First-principles data

Experiment gives CdCl2 (R-3m) a volume of 24.94 Å³/atom (diffraction).
Q: What does DFT (LDA) give for CdCl$_{2}$ (space group R$\bar{3}$m, No. 166)?
A: The volume is 23 Å³ per atom.

Q: What does PET-OMat-S (machine-learned potential) give for C$_{3}$GeSiSn$_{3}$ (space group R3m, No. 160)?
A: The volume is 17 Å³ per atom.

Q: What does PET-OMat-S (machine-learned potential) give for TiTaRuCo (space group P4mm)?
A: The volume is 15 Å³ per atom.

Q: What does SevenNet-l3i5 (machine-learned potential) give for HfSnGe2O8 (space group P-1)?
A: The volume is 11 Å³ per atom.

Q: What does DFT-PBE give for Cd₃SSeTe (space group Imm2)?
A: The volume is 30 Å³ per atom.

Q: What does DFT-PBE give for L10 CuNi?
A: The volume is 11 Å³ per atom.

In the lab, BaO3Ti (R3m) shows a volume of 12.83 Å³/atom (diffraction).
Q: What does DFT-PBE give for rhombohedral BaO$_{3}$Ti?
A: The volume is 13 Å³ per atom.

Q: What does DFT-PBEsol give for BiIn$_{5}$Sb$_{4}$ (space group R3m, No. 160)?
A: The volume is 35 Å³ per atom.

As measured, PbSe (Fm-3m) has a volume of 28.45 Å³/atom (120 K, diffraction).
Q: What does SevenNet-l3i5 (machine-learned potential) give for rocksalt PbSe (space group Fm$\bar{3}$m, No. 225)?
A: The volume is 30 Å³ per atom.

Task: estimate the MACE-MPA-0 (machine-learned potential) result for BiGa (space group P4/nmm, No. 129).
Answer: volume 28 Å³ per atom

Measurements on CdTe (F-43m) find a volume of 34.01 Å³/atom (diffraction).
Q: What does Stillinger-Weber (force field) give for zinc-blende CdTe (space group F-43m)?
A: The volume is 34 Å³ per atom.

Task: estimate the PET-MAD-S 1.6 (machine-learned potential) result for ZrTiN2 (space group R-3m).
Answer: volume 11 Å³ per atom